{"compound": "SrO2", "space_group": "Immm", "system": "at 10 GPa", "method": "GLLB-SC", "calculated band gap E_g [eV]": 4.9}
{"compound": "L10 FePt", "space_group": "P4/mmm", "system": "+3% uniaxial strain along [100], other dimensions held", "experimental value": "FePt (P4/mmm): ordered moment = 2.8 μB (for Fe, by neutron diffraction, on a bulk sample)", "method": "DFT (PBEsol)", "electronic density of states near the Fermi level (within about 0.2 eV) [states/eV per atom]": 0.680, "average band velocity magnitude at E_F [10⁵ m/s]": 4.905, "spin polarization near the Fermi level [%]": -41.36, "largest local magnetic moment (spin contribution) [μ_B]": 2.965, "total energy per atom referenced to zero strain [meV atom⁻¹]": 15.00, "uniaxial stress σ (positive in tension) [GPa]": 10.74}
{"compound": "GaB3As3P", "space_group": "P3m1", "method": "DFT (r2SCAN)", "electronic density of states near the Fermi level (within about 0.2 eV) [states/eV per atom]": 0.098}
{"compound": "AuKCsP", "space_group": "No. 11", "method": "DFT (PBEsol)", "remark": "doubtful", "low-frequency dielectric constant": 14}
{"compound": "PtLaAl", "space_group": "No. 129", "method": "rVV10", "E_form [eV per atom]": -1.0}
{"compound": "SnCdS3", "space_group": "No. 148", "method": "r²SCAN+D3(BJ)", "conduction-band effective mass [m₀]": 0.11}
{"compound": "Al2NiAu2Zr3Mg", "space_group": "No. 38", "method": "AM05", "electronic density of states near the Fermi level (within about 0.2 eV) [states/eV per atom]": 0.651}
{"compound": "Hf3V3C2N4", "space_group": "P3m1", "system": "on the lattice of Ti3V3C2N4", "method": "hybrid DFT (HSE06)", "calculated band gap E_g [eV]": 0.0}
{"compound": "Cd6STe5", "space_group": "No. 21", "method": "DFT (r2SCAN)", "remark": "without LO-TO splitting", "highest optical phonon frequency at Γ [cm^-1]": 245}
{"compound": "Ca4PbTe5", "space_group": "I4/mmm", "method": "optB88-vdW", "remark": "doubtful: it includes the strain energy of another functional's geometry", "E_form [eV per atom]": -1.5}
{"compound": "Ge8SSe3Te4", "space_group": "No. 166", "method": "DFT (r2SCAN)", "E_form [eV per atom]": 0.0}
{"compound": "Hf2CuSn", "space_group": "P4/mmm", "method": "DFT (PBEsol)", "⟨ρλ⟩ (orientational average) [10⁻¹⁶ Ω m²]": 10.70, "in-plane ρλ product [10⁻¹⁶ Ω m²]": 9.752, "ρ_0λ along c [10⁻¹⁶ Ω m²]": 13.28, "VRH Poisson's ratio": 0.330, "speed of sound (longitudinal, polycrystalline) [km/s]": 3.952, "aggregate shear-wave velocity V_S [km/s]": 1.991}
{"compound": "Hf4RhZn", "space_group": "P4/mmm", "system": "+2% biaxial strain in the (001) plane", "method": "optB86b-vdW", "atomic volume [Å3/atom]": 19}
{"compound": "Mg2GeO4", "space_group": "Fd-3m", "system": "-3% uniaxial strain along [001]", "method": "vdW-DF2", "lowest ω_opt(Γ) (< 0 if imaginary) [cm^-1]": 190.9}
{"compound": "Mg5S4Te", "space_group": "No. 160", "method": "DFT (r2SCAN)", "lowest ω_opt(Γ) (< 0 if imaginary) [cm^-1]": 36.77}
{"compound": "Zn2RhBa", "space_group": "No. 166", "method": "DFT (r2SCAN)", "remark": "doubtful", "average band velocity magnitude at E_F [10⁵ m/s]": 4.131}
{"compound": "Al5N2As3", "space_group": "Imm2", "system": "on the lattice of Ga5N2As3", "method": "DFT (r2SCAN)", "mean nearest-neighbour (NN) spacing [angstrom]": 2.107, "average Al-site bond length (first coordination sphere) [angstrom]": 2.012}
{"compound": "Mg2SeS", "space_group": "P3m1", "system": "4 + 4 superlattice", "method": "DFT (r2SCAN)", "volumetric mass density [g/cm^3]": 2.724, "mean nearest-neighbour (NN) spacing [angstrom]": 2.489, "length of lattice vector a [angstrom]": 4.118, "lattice constant c [angstrom]": 26.50, "mean bond length at the Se site for 4-fold coordination [angstrom]": 2.548, "mean bond length at the S site for 4-fold coordination [angstrom]": 2.473}
{"compound": "HfSiC2", "space_group": "No. 156", "system": "ε_[0001] = +1%, uniaxial", "method": "MN12-SX", "calculated lowest direct bandgap [eV]": 2.036}
{"compound": "InAuYLi", "space_group": "No. 216", "method": "hybrid DFT (HSE06)", "remark": "doubtful: the gap is so narrow that the bands may be inverted", "orientationally averaged effective hole mass (harmonic average) [m₀]": 0.233}
{"compound": "AgLi2NaI4", "space_group": "No. 121", "system": "ε_[110] = -3%, uniaxial", "method": "DFT (r2SCAN)", "average transverse strain [%]": 1.119}
{"compound": "RhV", "space_group": "No. 221", "method": "PBEsol+SOC", "electronic density of states near the Fermi level (within about 0.2 eV) [states/eV per atom]": 1.554, "largest local magnetic moment (spin contribution) [μ_B]": 1.187, "magnitude of the largest atomic orbital magnetic moment [μ_B]": 0.005}
{"compound": "Mo2Ru3Ag3", "space_group": "Amm2", "method": "DFT (r2SCAN)", "ρ(300 K) [μΩ cm]": 79}
{"compound": "Cu3Au-type CdPt3", "system": "(001)-plane biaxial strain: +1.6%", "method": "PET-MAD-S 1.6 (machine-learned potential)", "remark": "without LO-TO splitting", "highest optical phonon frequency at Γ [cm^-1]": 185}